DFT results

crystal, space group, system, theory, volume [Å³/atom], lab value
Pd3Pt, P63/mmc, -, PET-OMat-S (machine-learned potential), 15.4, -
NiPd5, "C2/m, monoclinic", -, EAM (force field), 14.3, -
MgRh6Ni, C2/m, -, PET-OMat-S (machine-learned potential), 13.9, -
tetragonal perovskite BaTiO3, -, uniaxially strained by -2.4% along [110], DFT (PBEsol), 12.6, unstrained BaTiO3 (P4mm): volume 12.86 Å³/atom (diffraction)
Fe3Ir2Ni5, "P3m1, trigonal", uniaxially strained by +3% along [0001], DFT (PBEsol), 11.8, -
MgAl2Se4, "Ima2, orthorhombic", C2-ordered, r2SCAN meta-GGA, 25.1, -
Cs3SO4H, P-43m, +1% uniaxial strain along [111], r2SCAN meta-GGA, 23.8, -
Zr2MoSn2Se10, "P3m1, trigonal", -, r2SCAN+rVV10, 24.9, -
ordered Si1.5Ge0.5C, "Cmc21, orthorhombic", uniaxially strained by +1% along [100], r2SCAN meta-GGA, 13.3, -
Nb4GaC2P, "P-6m2, hexagonal", -, optPBE-vdW, 14.3, -
Fe3Al, Fm-3m, +2% biaxial strain in the (111) plane, DFT-LDA, 11.1, -
Pt2AgNiSi4, "Pm, monoclinic", -, MACE-MPA-0 (machine-learned potential), 14.8, -
C4H6O2S2, "P-1, triclinic", at 4.5 GPa, r2SCAN+rVV10, 8.7, "C4H6O2S2 (P-1) at ambient pressure: volume 10.92 Å³/atom (153 K, diffraction)"
Mg2C, Fm-3m, -1% uniaxial strain along [111], vdW-DF-cx, 13.9, -
BeS, P-3m1, -, HSE06+D3, 15.8, -
HfCr4In3, "P4/mmm, tetragonal", -, DFT (PBEsol), 16.7, -
ordered Mg0.25Zn0.75Se0.5Te0.5, "Cmm2, orthorhombic", -, PET-OMAD-S (machine-learned potential), 26.2, -
C6H5ClN2O2, "Pc, monoclinic", at 1 GPa, r2SCAN+D3(BJ), 9.8, "C6H5ClN2O2 (Pc) at ambient pressure: volume 11.31 Å³/atom (293 K, diffraction)"
α-NbPd3, -, under biaxial strain of +1.5% in the (110) plane, PET-OMAD-S (machine-learned potential), 15.3, unstrained NbPd3 (I4/mmm): volume 14.90 Å³/atom (diffraction)
Zr5Ni2Au, P-4m2, -, DFT (PBEsol), 18.1, -
Ca2Pt2Al, "Immm, orthorhombic", uniaxially strained by +0.75% along [001], r2SCAN meta-GGA, 21.4, -
ordered Sn0.5Si0.125Ge0.375, "R3m, rhombohedral", -, SevenNet-l3i5 (machine-learned potential), 28.8, -
InGaS3, R3m, -, r2SCAN+D3(BJ), 20.5, -
BaMoO4, "I41/a, tetragonal", at 16 GPa, DFT (PBEsol), 13.8, -
CaMnAsH, "P4/nmm, tetragonal", at 10 GPa, DFT (PBEsol), 13.0, -
TiHfZrTaSe8, Cm, at 4 GPa, BEEF-vdW, 22.4, -
Ti2Pt3Ni3, "Pmmm, orthorhombic", uniaxially strained by -1% along [010], r2SCAN meta-GGA, 13.3, -
Zn2GeSiN4, I-4, -, PET-OMAD-S (machine-learned potential), 10.8, -
Cd6HgTe7, "R3m, rhombohedral", -, DFT (PBEsol), 34.4, -
hexagonal Sb2Te, P-3m1, -3% uniaxial strain along [11-20], r2SCAN+D3(BJ), 31.5, -
Rb2KCu3P2, "R-3m, rhombohedral", -, DFT (PBEsol), 24.3, -
rock-salt YSe, Fm-3m, -, DFT (PBEsol), 23.0, volume 23.76 Å³/atom (diffraction)